DFT results

Crystal; Symmetry; System; Method; Remark; Result; experiment
B2Al5As4Bi3; R3m; at 1 GPa; r²SCAN; -; DOS within ~0.4 eV of E_F 0.107 states/eV per atom; -
Ge4SSe6Te; P3m1; -; BEEF-vdW; -; DOS within ~0.4 eV of E_F 0.343 states/eV per atom; -
Nb2VPt; P42/mmc; no spin; HSE06; -; "DOS within ~0.4 eV of E_F 0.821 states/eV per atom; ΔE with respect to the FM-initialized state 293.7 meV per V atom"; -
Sc3Ni2Cu; P-3m1; biaxially strained by -2.4% in the (0001) plane; PBEsol; -; "DOS within ~0.4 eV of E_F 0.702 states/eV per atom; E_strained − E_unstrained 10.91 meV per atom; mean in-plane stress σ_∥ (positive = tensile) -4.851 GPa"; -
Hf2ZrNi4Si4; Immm; +2% [001] uniaxial strain; HSE06; -; "DOS within ~0.4 eV of E_F 0.252 states/eV per atom; E_strained − E_unstrained 5.663 meV per atom; stress along the uniaxial loading direction (positive for tension) 6.119 GPa"; -
MoPt3S8; C2/m; -; SOGGA; -; DOS within ~0.4 eV of E_F 0.319 states/eV per atom; -
Cr5B3; I4/mcm; -; r2SCAN+rVV10; -; DOS within ~0.4 eV of E_F 0.760 states/eV per atom; -
Cu3Si2GeP6; C2; -; PBEsol+D3; -; DOS within ~0.4 eV of E_F 0.323 states/eV per atom; -
Y2Ni8SiGe; Immm; +2% biaxial strain in the (001) plane; r²SCAN; -; "DOS within ~0.4 eV of E_F 0.628 states/eV per atom; E_strained − E_unstrained 9.487 meV per atom; mean in-plane stress σ_∥ (positive = tensile) 5.422 GPa"; -
W3NbSe8; P-6m2; -; SG4; -; DOS within ~0.4 eV of E_F 0.237 states/eV per atom; -
Fe6PdPt3Ni4; P1; -; r²SCAN; -; "DOS within ~0.4 eV of E_F 0.722 states/eV per atom; electron spin polarization in an energy window around E_F -62.65 %; largest on-site spin moment 3.168 Bohr magnetons"; -
Y4SnPTe2; Imma; -; HSE03; -; DOS within ~0.4 eV of E_F 0.242 states/eV per atom; -
MgMnSn; P4/nmm; spins alternating (110) planes; r²SCAN; -; "DOS within ~0.4 eV of E_F 0.445 states/eV per atom; largest on-site spin moment 3.703 Bohr magnetons"; -
Be5Fe; F-43m; collinear AFM, moments changing sign from one (001) plane to the next; r²SCAN; -; "DOS within ~0.4 eV of E_F 0.392 states/eV per atom; largest on-site spin moment 2.058 Bohr magnetons; energy relative to the ferromagnetically initialized state -53.60 meV per Fe atom"; -
LaNi12B6; R-3m; -; r²SCAN; -; "DOS within ~0.4 eV of E_F 0.510 states/eV per atom; G_H 104.2 GPa; Hill Young's modulus E_H 266.8 GPa; elastic stiffness constant C11 341.1 GPa; elastic stiffness constant C12 137.7 GPa; elastic stiffness constant C13 131.8 GPa"; -
Cs2PbCrCl6; Fm-3m; spin polarisation off; r²SCAN; -; "DOS within ~0.4 eV of E_F 0.830 states/eV per atom; ΔE vs. ferromagnetic start 2967 meV per Cr atom"; -
Hf4Ag3PdCu4; Pmm2; -; r²SCAN; -; "DOS within ~0.4 eV of E_F 0.417 states/eV per atom; E − E(I4mm ordering) -2.308 meV per atom"; -
MoCoSi; Pnma; -; HSE06; -; DOS within ~0.4 eV of E_F 0.506 states/eV per atom; -
Sn6S5; C2/m; +1.6% [001] uniaxial strain; HSE06; -; DOS within ~0.4 eV of E_F 0.227 states/eV per atom; -
Zr2Pt2Se5Te3; Pm; +1.6% [100] uniaxial strain; r²SCAN; -; DOS within ~0.4 eV of E_F 0.226 states/eV per atom; -
NbCo3NiAg; Cm; ordered Cm structure with 42% unlike-atom pairs; PBEsol; -; "DOS within ~0.4 eV of E_F 1.165 states/eV per atom; electron spin polarization in an energy window around E_F -35.52 %; largest on-site spin moment 0.804 Bohr magnetons; E − E(R3m ordering) 0.143 meV per atom"; -
Sr4WSnO8; P4/mmm; +4.5% uniaxial strain along [100]; PBEsol; -; "DOS within ~0.4 eV of E_F 0.244 states/eV per atom; E_strained − E_unstrained 18.15 meV per atom; stress along the uniaxial loading direction (positive for tension) 8.286 GPa"; -
OsGaO4; P21/c; -1% biaxial strain in the (100) plane; vdW-DF-cx; -; DOS within ~0.4 eV of E_F 0.545 states/eV per atom; -
HfFe6Ge6; P6/mmm; -1.6% biaxial strain in the (10-10) plane; PBEsol; -; "DOS within ~0.4 eV of E_F 0.956 states/eV per atom; electron spin polarization in an energy window around E_F -42.03 %; largest on-site spin moment 1.309 Bohr magnetons; mean in-plane stress σ_∥ (positive = tensile) -5.742 GPa"; HfFe6Ge6 (P6/mmm): ordered moment = 1.9 μB (for Fe, at a low temperature, by neutron diffraction, on a powder)
Sn4S6SeTe; P3m1; -; rev-vdW-DF2; -; DOS within ~0.4 eV of E_F 0.199 states/eV per atom; -
WFeB2; Pnma; +2% [001] uniaxial strain, lateral dimensions fixed; PBEsol; -; "DOS within ~0.4 eV of E_F 0.495 states/eV per atom; E_strained − E_unstrained 4.761 meV per atom; stress along the uniaxial loading direction (positive for tension) 8.282 GPa"; -
Ti3VAl2N2; P-3m1; P-3m1 order with 0% unlike pairs; PBEsol; -; "DOS within ~0.4 eV of E_F 0.484 states/eV per atom; E − E(P3m1 ordering) -2.126 meV per atom"; -
SrCa3Pt2Pd; R-3m; ordered R-3m structure with 50% unlike-atom pairs; HISS; -; DOS within ~0.4 eV of E_F 0.267 states/eV per atom; -
ZrTi3Co2Ni2Ge4; Pm; pressure: 1.5 GPa; LDA; -; DOS within ~0.4 eV of E_F 0.751 states/eV per atom; -
Fe2Pd6Au; Fmmm; spin polarisation off; r²SCAN; -; DOS within ~0.4 eV of E_F 1.662 states/eV per atom; -
MoPb3S6Se2; C2/m; -; r²SCAN; -; DOS within ~0.4 eV of E_F 0.627 states/eV per atom; -
Fe3Pt12Al; P4/mmm; -; HISS; not the ground state; "DOS within ~0.4 eV of E_F 0.252 states/eV per atom; electron spin polarization in an energy window around E_F -19.17 %; largest on-site spin moment 3.899 Bohr magnetons"; -